Simulation summary

compound, space group, case, functional, remark, result, experimental value
Mg2GeZn2O5, R3m, -, BEEF-vdW, -, mean electron effective mass 0.34 electron masses, -
Ag2HfIn, Fm-3m, -, r²SCAN, -, electrons' mean free path at 300 K 7.551 nm, -
LiNaSe3Zr, C2/m, -, HLE16, -, hole mass (harmonic mean over directions) 0.582 m_e, -
MgO5Sr4, I4/mmm, -, PBEsol, -, hole mass (harmonic mean over directions) 0.959 m_e; shear modulus (Hill average) 59.87 GPa; Young's modulus (Hill average) 148.1 GPa; elastic constant C11 173.1 GPa; elastic constant C12 60.97 GPa, -
Sr2ZnO3, Pnma, +2% biaxial strain in the (100) plane, r²SCAN, -, "energy relative to the unstrained cell 5.375 meV/atom; mean in-plane stress, positive in tension 2.834 GPa", -
CoMn2Pd3Ti3Zr3, Cmm2, -, LDA, doubtful: it includes the strain energy of another functional's geometry, energy of mixing from ZrTiCoPd and ZrTiMnPd in the P4mm structure 8.27 meV/atom, -
ordered Cd0.25Hg0.25Zn0.5Se, P3m1, -, Stillinger-Weber (force field), -, elastic constant C44 21.45 GPa; Poisson's ratio (Hill average) 0.307; longitudinal speed of sound in a polycrystal 3.898 km/s; transverse speed of sound in a polycrystal 2.058 km/s; elastic Debye temperature 233.8 K, -
GeI2SSr4, P2/m, -, PBEsol, -, bulk modulus 26 GPa, -
cobalt metastannate (CoSnO3), R-3, -, r²SCAN, -, net magnetic moment 0.60 μB per atom, -
Ag2PdTi3, P4/mmm, -, r²SCAN, -, density 7.797 g/cm³; mean distance to the nearest neighbour 2.813 Å; lattice constant a 2.852 Å; lattice constant c 12.20 Å; mean distance from the Ti site to its first shell of neighbours 2.973 Å, -
AuNiRh4, P4/mmm, -, LDA, -, formation energy 0.10 eV per atom, -
FeGeK2Te4, I-42m, +1% uniaxial strain along [001], HSE06, -, volume 33.6 Å³ per atom, -
SiW, P4/nmm, -, r²SCAN, -, density 12.58 g/cm³; mean distance to the nearest neighbour 2.567 Å; lattice constant a 3.168 Å; lattice constant c 5.577 Å; mean distance from the Si site to its 14 nearest neighbours 2.790 Å, -
Ag3BiO6Tl2, C2/m, +1.6% biaxial strain in the (100) plane, HSE06, -, "theoretical smallest direct gap 2.423 eV; energy relative to the unstrained cell 2.864 meV/atom; mean in-plane stress, positive in tension 1.710 GPa", -
β-cobalt aluminide, -, +1.2% shear strain between [110] and [001], MEAM (force field), -, lowest optical phonon at the zone centre (negative if imaginary) 290.8 cm⁻¹, -
As4CoNiW2, P-3m1, -, rMS-RPBEl, -, volume 14.9 Å³ per atom, -
CoNiO2, R-3m, +3.6% biaxial strain in the (0001) plane, HISS, without LO-TO splitting, highest zone-center phonon frequency 800 cm⁻¹, -
BaZrAs2O8, P-3m1, -, r²SCAN, without LO-TO splitting, highest zone-center phonon frequency 994 cm⁻¹, -
Al2As3PSr3, C2, +2.4% uniaxial strain along [100], HSE06, -, volume 26.8 Å³ per atom, -
Br6Li2RbSb, R-3, -, optB88-vdW, -, volume 32.7 Å³ per atom, -
CdIrRhTi, F-43m, -, HSE06, -, lowest optical phonon at the zone centre (negative if imaginary) 169.7 cm⁻¹, -
magnesium orthogermanate (Mg2GeO4), Imma, -, HSE06, -, theoretical band gap 4.93 eV, "Mg2GeO4 (spinel, Fd-3m): optical gap = 5.1 eV (film, spectroscopic ellipsometry)"
NaScTe2, P63/mmc, -, r²SCAN, -, static dielectric constant 17.2, -
φ-AgIn2, I4/mcm, -, TM, -, volume 21.6 Å³ per atom, volume = 22.17 Å³/atom (diffraction)
Ag2BePbSe4, I-4, -, PBEsol, without LO-TO splitting, highest zone-center phonon frequency 469 cm⁻¹, -
CdSc2Se4, P-42m, on the lattice of CdGa2Se4, r²SCAN, -, static dielectric constant 9.6, -
C2Sc3Y, R-3m, -, HSE12s, -, volume 19.0 Å³ per atom, -
AgBaCl6, R-3m, -, HSE06, -, density of states within about 0.2 eV of the Fermi level 0.244 states/eV per atom, -
BaAuZn2Si, I4mm, -, WC, -, theoretical band gap 0.00 eV, -
Zr4Fe2Pd2Bi3Sb, C2, on the lattice of Zr4Fe2Ni2Bi3Sb, r²SCAN, without LO-TO splitting, highest zone-center phonon frequency 263 cm⁻¹, -
ordered Zr0.5Ti0.5CoSi, Imma, -, SevenNet-0 (machine-learned potential), -, transverse speed of sound in a polycrystal 2.568 km/s; elastic Debye temperature 355.6 K, -
Sr2AlNbO6, Fm-3m, +4.5% uniaxial strain along [111], r²SCAN, -, static dielectric constant 32.2, "unstrained Sr2AlNbO6 (Fm-3m): static permittivity = 19 (ceramic, at 8.3 GHz, sintered in oxygen)"